compound	symmetry	system	theory	remark	cell volume per atom [Å³/atom]	measured
Al2 Ga4 P5 Sb1	Cm	+1.6% biaxial strain in the (010) plane	GFN1-xTB (tight binding)	-	23.3	-
W2N	I41/amd	-	LDA	-	11.8	-
nitinol (TiNi)	R-3m	at 9 GPa	LDA	-	12.1	TiNi (P21/m) at ambient pressure: volume 13.68 Å³/atom (diffraction)
Heusler MnFe2Al	Fm-3m	-	LDA	not the ground state	10.7	-
I1 Mg1 P1 Zn1	P3m1	-	PBE+D3	-	28.4	-
Al1 Cs2 Ga1 S4	C2	+1.2% biaxial strain in the (001) plane	PET-OMat-S (machine-learned potential)	-	33.4	-
Ba3 O9 Sn1 Ti2	Amm2	-	SevenNet-l3i5 (machine-learned potential)	-	13.7	-
fcc palladium	-	-	LAK	-	16.4	volume 14.71 Å³/atom (diffraction)
Ti5Nb2C3N4	R3m	at 16 GPa	SevenNet-0 (machine-learned potential)	-	9.7	-
ordered WSe0.5Te1.5	P3m1	-	PBE+D3(BJ)	-	23.1	-
Sn1 Ta2 Zn1	Pmmm	-0.8% biaxial strain in the (001) plane	GGA-PBE	-	18.0	-
SiO2	C2221	+2% biaxial strain in the (001) plane	r²SCAN	-	15.6	unstrained SiO2 (C2221): volume 15.08 Å³/atom (diffraction)
Fe3 Lu2 Mn1	P3m1	-	GGA-PBE	-	15.1	-
Al1 As1 In1 Sb1	Pmm2	at 2 GPa	PET-OMAD-S (machine-learned potential)	-	21.8	-
barium monogermanide (BaGe)	Cmcm	-	GGA-PBE	-	34.0	volume 32.45 Å³/atom (diffraction)
Al1 Ga1 In2 N4	P3m1	P3m1 order with 30% unlike pairs	GFN1-xTB (tight binding)	-	14.9	-
Cr1 N3 Sr2	P-1	at 3 GPa	GGA-PBEsol	-	14.8	Cr1 N3 Sr2 (P-1) at ambient pressure: volume 15.60 Å³/atom (173 K, diffraction)
F12 Ga1 Rb4 V1	P-3m1	+1.5% uniaxial strain along [0001]	PET-MAD-S 1.6 (machine-learned potential)	-	16.6	-
Zn4S3Se	Pm	-0.75% uniaxial strain along [001]	Stillinger-Weber (force field)	-	20.7	-
Al2YLuO6	P3m1	-	SevenNet-l3i5 (machine-learned potential)	-	12.4	-
Al3 As2 In1 P2	Pm	+0.8% biaxial strain in the (001) plane	PBE+D3(BJ)	-	23.1	-
Al1 As3 Sc2	P-6m2	-	GGA-PBEsol	-	19.7	-
ordered Zr0.75Ti0.25N	P4/mmm	-0.75% biaxial strain in the (001) plane	GGA-PBE	-	11.5	-
La4Bi3	I-43d	-	PET-OMAD-S (machine-learned potential)	-	33.2	-